compound	space group	system	experiment	method	remark	result
TiMo5Pt2	P-4m2	-	-	PET-OMat-S (machine-learned potential)	-	single-crystal elastic constant C44 50.71 GPa; isotropic Poisson ratio (VRH) 0.360; longitudinal acoustic velocity (polycrystalline average) 5.203 km/s; polycrystalline shear wave velocity 2.431 km/s; Debye temperature (elastic) 325.5 K
TiW2Ir	P42/mmc	-	-	PBEsol	-	bulk modulus B 289 GPa
MoFe2GaN	P4/mmm	-	-	LDA	-	net spin moment 0.69 μB per atom
Ge2PtSe6	C2/m	-	-	r²SCAN+rVV10	-	highest Γ-point phonon frequency of the simulation cell 267.6 cm-1
Rb2MnCl4Br2	I4/mmm	-	-	BLYP	-	net spin moment 0.33 μB per atom
BaAg3Si	R3m	-	-	r²SCAN+SOC	-	calculated band gap 0.00 eV
YZn2Ge	Amm2	-	-	r²SCAN	-	enthalpy of formation -0.45 eV/atom
ordered CrTe1.25Se0.75	R3	-	-	r²SCAN	-	enthalpy of formation -0.40 eV/atom
ordered AlP0.2As0.2Sb0.6	Imm2	-	-	r²SCAN+D3(BJ)	-	directionally averaged hole effective mass (harmonic mean) 0.253 m0
CaZn2GaAl	Imm2	-	-	PBEsol	-	volume per atom 18.5 Å³ per atom
Ta2Ge	I4/mmm	-	-	r²SCAN+SOC	-	enthalpy of formation -0.19 eV/atom
LiY2AuO2Te2	P-4m2	+0.8% axial strain in the [100] direction	-	SCAN	-	volume per atom 19.5 Å³ per atom
Ca3AsBr3	Pm-3m	-	-	HSE06	-	calculated band gap 2.54 eV
PdSiS3	C2/m	-	-	LDA	-	electron effective mass 0.49 m0
tetragonal GeS2	I-42d	-	GeS2 (amorphous): optical gap 3.07 eV (298 K, Tauc gap)	r²SCAN+D3(BJ)	-	calculated band gap 2.85 eV
α-Si3N4	P31c	+3% biaxial strain in the (11-20) plane	unstrained Si3N4 (phase not stated): electronic permittivity 4; unstrained Si3N4 (α, P31c): refractive index 2.1 (single crystal)	r²SCAN	-	min. optical phonon freq. at Γ (imag. as negative) 209.3 cm-1; mean clamped-ion dielectric constant 4.089; long-wavelength refractive index n∞ averaged over polarisation directions 2.022
ScMo2Si2	P4/mbm	lattice parameters set to ScNb2Si2 values	-	PBEsol	-	electronic density of states near the Fermi level (within about 0.2 eV) 0.702 states/eV per atom
ordered Ti0.75Hf0.25Al2	P3m1	-	-	PBEsol	without LO-TO splitting	highest-frequency Γ mode without LO–TO splitting 542 cm-1
Pt3Al	Pm-3m	-1.5% uniaxial strain along [111]	-	r²SCAN	-	electronic density of states near the Fermi level (within about 0.2 eV) 0.642 states/eV per atom; ⟨vF⟩ 4.042 10⁵ m/s; ΔE vs. the undeformed cell 3.332 meV atom⁻¹; σ (uniaxial, tension positive) -4.886 GPa
Ga2AlN2As	P3m1	at 2 GPa	-	PET-MAD-S 1.6 (machine-learned potential)	-	min. optical phonon freq. at Γ (imag. as negative) 46.91 cm-1
Bi2Te2Se	Cm	-	Bi2Te2Se (kawazulite, rhombohedral tetradymite-type, R-3m): band gap 0.3 eV (single crystal, 295 K, infrared reflectance with Kramers-Kronig analysis)	HSE06+D3(BJ)	-	calculated band gap 0.62 eV
Fe3Co2	Fmmm	-	-	LDA	-	electronic density of states near the Fermi level (within about 0.4 eV) 1.156 states/eV per atom; spin polarisation near the Fermi level -32.67 %; largest local magnetic moment (spin contribution) 2.429 μ_B
RuGa2	Fddd	+1% biaxial strain in the (100) plane	unstrained RuGa2 (Fddd): thermal conductivity 7 W/(m K) (polycrystal, 95% dense, 295 K, laser flash)	PET-OMAD-S (machine-learned potential)	-	average lattice thermal conductivity at 300 K 5.689 W/m-K; isotropic average of the lattice thermal conductivity tensor at 300 K in the absence of isotopic disorder 5.814 W/m-K
Hf2GeAs3	P-4m2	-	-	BEEF-vdW	-	electronic density of states near the Fermi level (within about 0.2 eV) 0.332 states/eV per atom